Computed values

| compound | symmetry | case | functional | remark | result | experiment |
|---|---|---|---|---|---|---|
| Pt2Sn3 | #194 | Lu at the Sn position (10-fold site), x_Lu = 16.7% | DFT-LDA | - | density of states within about 0.4 eV of the Fermi energy 0.286 states/eV per atom | - |
| ZrNi2Al5 | #139 | (100) facet, 8.0 Å thick film | HSE06 hybrid DFT | - | density of states within about 0.2 eV of the Fermi energy 0.335 states/eV per atom | - |
| AgCu2AuSn2 | #63 | - | r2SCAN meta-GGA | - | unit-cell parameter a 5.842 Å; unit-cell parameter b 12.65 Å; c lattice constant 5.911 Å; density 10.18 g/cc; mean nearest-neighbour distance 2.697 Å; minimum distance between any two atoms 2.652 Å | - |
| CaNiSb2 | #129 | - | r2SCAN+rVV10 | doubtful | density of states within about 0.2 eV of the Fermi energy 0.484 states/eV per atom | - |
| Cs2SnCl4Br2 | I4/mmm | (100) surface, 15.0 Å film | DFT (PBEsol) | - | surface energy per unit area 0.09 J m⁻² | - |
| ordered LaZn0.25Cd0.5Hg0.25Si | #5 | - | DFT (PBEsol) | - | average volume per atom 23.6 Å³/atom | - |
| ordered Mg0.5Zn0.5Ga2O4 | #12 | neutral O interstitial, cell size N_atoms = 28 | r2SCAN meta-GGA | - | calculated widest band gap in the vicinity of the Fermi level 2.496 eV; calculated HOMO-LUMO energy gap ΔEHL 2.496 eV | undoped Mg0.5Zn0.5Ga2O4 (alloy, Fd-3m): band gap 4.75 eV (optical absorption) |
| RhCoNiAl3 | #99 | - | r2SCAN meta-GGA | - | density of states within about 0.2 eV of the Fermi energy 0.298 states/eV per atom; spin polarisation near the Fermi level 23.07 %; maximum atom-resolved spin moment 0.779 Bohr magnetons | - |
| Pt3Pd5 | #166 | - | r2SCAN+SOC | - | density of states within about 0.4 eV of the Fermi energy 1.478 states/eV per atom | - |
| UNi4Zn | #216 | Lu at the U position, sublattice concentration 1/4 | r2SCAN meta-GGA | - | ΔE_sub -1.14 eV | - |
| Ga3BP4 | #115 | Hg at the Ga position (site 2 of 2), sublattice concentration 1/12 | PBEsol+D3(BJ) | doubtful | cell spin magnetic moment 0.000 Bohr magnetons; maximum atom-resolved spin moment 0.000 Bohr magnetons | - |
| KNiIrCl6 | #149 | - | HLE16 | - | maximum atom-resolved spin moment 1.374 Bohr magnetons | - |